* RhSn4 (P3121), at 1.5 GPa: PET-OMAD-S (machine-learned potential) volume 22.3 Å^3/atom
* Ta<sub>10</sub>Nb<sub>3</sub> (P-1), P = 12 GPa: r2SCAN volume 17.1 Å^3/atom
* BaSF (C2/m): HSE06 volume 22.9 Å^3/atom [experiment: volume = 22.68 Å³/atom (293 K, diffraction)]
* cubic TaC: r2SCAN volume 11.2 Å^3/atom [experiment: volume = 11.04 Å³/atom (diffraction)]